Calculated properties

r2SCAN run on Hf₂Si₂SO₇ (Cm, monoclinic) finished: shortest Si–X distance (X in the first shell) = 1.615 Å, distance from Si to its farthest first-shell neighbor = 1.672 Å
CHGNet 0.3.0+D3(BJ) (machine-learned potential) run on GeC₃O₈ (C2, monoclinic), uniaxial strain ∥ [100]: +3%, transverse dimensions constant finished: ΔE vs. the undeformed cell = 2.994 meV per atom, tension-positive uniaxial stress = 3.293 GPa
LAK run on ordered In₀.₇₅Al₀.₂₅P (Pm, monoclinic) finished: average electron effective mass = 0.15 m0
GW (G0W0 from LDA) run on HfO2 (P42/nmc), +1.5% biaxial strain in the (110) plane finished: calculated VBM–CBM gap = 6.5 eV [experiment: HfO2 (phase not stated): band gap = 6.0 eV (gate oxide)]
MACE-MPA-0 (machine-learned potential) run on ErCoAuB₂ (I4̄m2, tetragonal) finished: lowest ω_opt(Γ) (< 0 if imaginary) = 95.87 cm^-1
PBE run on BaSr₂Sn₃O₉ (P3̄m1, trigonal) finished: atomic volume = 14 Å³ per atom
PBE run on Ru3Ni (P-6m2), +3% biaxial strain in the (0001) plane, other dimensions held finished: D(E) averaged from about 0.2 eV below to about 0.2 eV above E_F = 1.088 states/eV per atom, avg. Fermi velocity v_F = 3.761 10⁵ m/s, ΔE vs. the undeformed cell = 45.10 meV per atom, ⟨σ_∥⟩ (tension positive) = 16.77 GPa
PBEsol run on Zn₃Al₂Ge₃N₈ (Pm, monoclinic) (remark: doubtful) finished: formation enthalpy = -0.4 eV per atom
MACE-MPA-0 (machine-learned potential) run on hexagonal diamond Si (P6₃/mmc, hexagonal), -2.25% biaxial strain in (0001), no Poisson relaxation (remark: without LO-TO splitting) finished: maximum zone-center phonon frequency (no LO-TO splitting) = 451 cm^-1 [experiment: unstrained Si (4-layer polytype, P63/mmc): highest zone-centre phonon = 516 cm⁻¹ (powder, Raman at room temperature)]
PET-OMAD-S (machine-learned potential) run on InBN₂ (R3m, rhombohedral) (remark: without LO-TO splitting) finished: maximum zone-center phonon frequency (no LO-TO splitting) = 1143 cm^-1
PBEsol run on BiTaSe₄, nanosheet, in-plane uniaxial ε = -0.5%, ⊥ shortest lattice translation finished: D(E) averaged from about 0.2 eV below to about 0.2 eV above E_F = 0.311 states/eV per atom, ΔE vs. the undeformed cell = 0.174 meV per atom, uniaxial stress (tension positive) = -0.291 N/m
HSE06@PBE run on SrCaO2 (R-3m), at 6 GPa finished: calculated VBM–CBM gap = 5.2 eV
RPBE run on Li₂AlGa₂As (P3m1, trigonal) finished: calculated VBM–CBM gap = 0.0 eV
HSE06 run on K₂HgTiTe₄ (I4̄2m, tetragonal), -4.5% biaxial strain parallel to (001) finished: calculated VBM–CBM gap = 1.8 eV
RPBE run on Ti₂CN (R3̄m, rhombohedral), +2% biaxial strain parallel to (0001) finished: calculated VBM–CBM gap = 0.0 eV
PET-OMAD-S (machine-learned potential) run on RuSi₂ (Fm3̄m, cubic) finished: atomic volume = 15 Å³ per atom
PET-OMat-S (machine-learned potential) run on PtPdNi₂ (P4mm, tetragonal) finished: lowest ω_opt(Γ) (< 0 if imaginary) = 99.35 cm^-1
r2SCAN run on LaAg2In (Fm-3m), -1.5% biaxial strain in the (110) plane finished: atomic volume = 23 Å³ per atom [experiment: unstrained LaAg2In (Fm-3m): volume = 22.90 Å³/atom (diffraction)]
PET-OMAD-S+D3(BJ) (machine-learned potential) run on 2H-WSe2 (P63/mmc), -3% biaxial strain in the (0001) plane finished: ΔE vs. the undeformed cell = 28.59 meV per atom, ⟨σ_∥⟩ (tension positive) = -8.405 GPa
PBE run on ordered Sn₀.₂₅Si₁.₂₅Ge₀.₅C (P3m1, trigonal), -1% [11̄00] uniaxial strain finished: unit-cell parameter a = 3.374 Å, unit-cell edge length c = 17.54 Å, crystal density = 4.325 g/cc, average distance from each atom to its closest neighbor = 1.988 Å, shortest Sn–X distance (X in the first shell) = 2.124 Å, distance from Sn to its farthest first-shell neighbor = 2.126 Å
rVV10 run on ordered W₀.₅Mo₀.₅O₃ (Pm, monoclinic), +1.5% biaxial strain parallel to (001) finished: unit-cell parameter a = 3.934 Å, b = 3.802 Å, unit-cell edge length c = 7.145 Å, crystal density = 6.014 g/cc, average distance from each atom to its closest neighbor = 1.794 Å, shortest O–X distance (X in the first shell) = 1.687 Å
PBE+D3(BJ) run on ordered WS₁.₇₅Se₀.₂₅ (P3m1, trigonal) finished: unit-cell parameter a = 3.169 Å, unit-cell edge length c = 24.43 Å, crystal density = 8.121 g/cc, average distance from each atom to its closest neighbor = 2.419 Å, shortest S–X distance (X in the first shell) = 2.403 Å, distance from S to its farthest first-shell neighbor = 2.411 Å
LDA run on LaSc (P4/mmm, tetragonal), -2% biaxial strain parallel to (001) finished: D(E) averaged from about 0.2 eV below to about 0.2 eV above E_F = 1.081 states/eV per atom, avg. Fermi velocity v_F = 4.010 10⁵ m/s
PBEsol run on TiN finished: formation enthalpy = -2.2 eV per atom [experiment: formation enthalpy = -338 kJ/mol (rock-salt (B1), 293 K)]
r2SCAN+rVV10 run on ScMnCo (Amm2, orthorhombic), -1% biaxial strain parallel to (100) finished: D(E) averaged from about 0.4 eV below to about 0.4 eV above E_F = 0.834 states/eV per atom, spin polarization near E_F = -4.71 %, largest single-site spin moment (m_max) = 2.873 Bohr magnetons
TPSS run on TiRuO4 (P-421m), -1% biaxial strain in the (100) plane finished: D(E) averaged from about 0.4 eV below to about 0.4 eV above E_F = 0.492 states/eV per atom
MACE-MPA-0 (machine-learned potential) run on Ti4TeS3 (P-6m2), +4.5% shear strain between [1-100] and [11-20] finished: ΔE vs. the undeformed cell = 6.100 meV per atom, τ = 2.688 GPa
r2SCAN run on Hf₂TiGeO₈ (P2, monoclinic), -1.5% [001] uniaxial strain finished: atomic volume = 12 Å³ per atom
r2SCAN+D3(BJ)-ATM run on HfZrGe2O8 (Cm) finished: atomic volume = 13 Å³ per atom
LDA run on PtWSe4 (P2/m) finished: D(E) averaged from about 0.2 eV below to about 0.2 eV above E_F = 0.543 states/eV per atom
PBE run on Hf10V3Ge (P63/mmc) finished: net spin moment = 0.1 μB/atom
PBE run on Zr₄CN₃ (R3̄m, rhombohedral) finished: D(E) averaged from about 0.2 eV below to about 0.2 eV above E_F = 0.297 states/eV per atom